Calculated properties

At the LAK level, ZnGdCsTe3 [Cmcm, No. 63] shows a lattice constant a of 4.529 Å, a lattice constant b of 17.142 Å and a lattice constant c of 11.983 Å. In experiments on ZnGdCsTe3 (Cmcm), a = 4.416, b = 16.715, c = 11.699 Å (153 K, diffraction, on the paper's own axes).
According to r²SCAN, Sn2Co3S2 [R-3m, No. 166] has a formation energy of -0.28 eV/atom.
According to r2SCAN+D3, half-Heusler BiPdGd has a lattice constant a of 6.686 Å. Experimentally, it has a = 6.691 Å (300 K, powder X-ray diffraction).
At the r2SCANh level, cubic TlI shows a volume of 38.2 Å³/atom. As measured, TlI (Pm-3m) has a volume of 36.99 Å³/atom (diffraction).
At the HSEsol level, malayaite (SnCaSiO5) (remark: of the electrons alone, at long wavelengths) shows a refractive index of 1.77 and a birefringence of 0.0447. Measurements on it find a refractive index of 1.784 (malayaite, at 589 nm, single value given for biaxial mineral).
According to G₀W₀@r2SCAN, plus r2SCAN's shift by spin-orbit coupling, Ba3GeS5 [Pnma, No. 62] (lattice parameters and atomic positions from r2SCAN+rVV10) has a calculated band gap of 3.81 eV. When it is measured, the band gap is 3.0 eV (orthorhombic, single crystal).
According to HSE06+D3, 6H-B NiBa3Sb2O9 has a lattice constant a of 5.736 Å and a lattice constant c of 14.171 Å. In experiments on it, a = 5.837, c = 14.392 Å (diffraction).
According to PBE+D3, α-BeCl2 [Ibam] has a lattice constant a of 5.214 Å, a lattice constant b of 9.841 Å and a lattice constant c of 5.195 Å. Measurements on it find a = 5.285, b = 9.807, c = 5.227 Å (diffraction, on the paper's own axes).
According to vdW-DF3-opt2, RbTiO(PO4) [Pna21] has a volume of 14.0 Å³/atom. As measured, RbTiO(PO4) (Pna21) has a volume of 14.00 Å³/atom (diffraction).
At the HSEsol level, AgAsSe2 [R-3m, No. 166] shows a volume of 20.7 Å³/atom. Experiment gives it a volume of 22.54 Å³/atom (diffraction).
According to GGA-PBEsol, Rb2CuCl4 [Cmce] has a bulk modulus of 16 GPa.
At the r2SCAN+U level, Mn2SiO4 [Pnma, No. 62] shows a volume of 11.6 Å³/atom. Experiment gives it a volume of 11.61 Å³/atom (diffraction).
According to r2SCAN+rVV10, rutile CrO2 [P42/mnm, No. 136] has a cohesive energy of 5.39 eV per atom. Measurements on it find a cohesive energy of 5.16 eV per atom.
At the SCAN level, spinel Rh2CuS4 [Fd-3m, No. 227] shows a magnetic moment of 0.00 μB/atom.
According to r²SCAN, cubic Laves phase Ir2Lu has a volume of 17.4 Å³/atom. In the lab, it shows a volume of 17.30 Å³/atom (diffraction).
According to GGA-PBE, kesterite Cu2ZnGeS4 [I-4] has a formation energy of -0.46 eV/atom.
According to vdW-DF-cx, wurtz-stannite CdLi2GeS4 has a calculated band gap of 2.31 eV. Experiment gives CdLi2GeS4 (Pmn21) a band gap of 3.1 eV.
At the revPBE+D3 level, Sn2BaS5 [Pccn, No. 56] shows a calculated band gap of 1.58 eV. As measured, Sn2BaS5 (orthorhombic) has a band gap of 2.35 eV (single crystal, approximate value).
According to r2SCAN+D4, CuDyGe [P63mc, No. 186] has a volume of 18.5 Å³/atom.
At the revPBE level, orthorhombic Ni2Si shows an elastic constant C33 of 310 GPa, an elastic constant C44 of 50.5 GPa and an elastic constant C66 of 64.7 GPa.
According to vdW-DF3-opt2, klockmannite CuSe has a lattice constant a of 4.005 Å and a lattice constant c of 17.361 Å. In experiments on it, a = 3.94, c = 17.25 Å (klockmannite, approximately B18 type, subcell; superstructure a'=12a).
At the r2SCAN0 level, NbSbO4 [Pna21, No. 33] shows a calculated least direct gap of 4.84 eV. In the lab, NbSbO4 (Pna21) shows a band gap of 3.1 eV (powder).
According to r2SCAN+D3, bromargyrite (AgBr) has a formation energy of -0.43 eV/atom. Experiment gives AgBr (Fm-3m) a formation enthalpy of -0.5157 eV/atom (298 K).
According to B3LYP, wurtzite CdSe (lattice parameters and atomic positions from r2SCAN+rVV10) has a calculated band gap of 1.77 eV. In the lab, it shows a band gap of 1.74 eV (α, 298 K).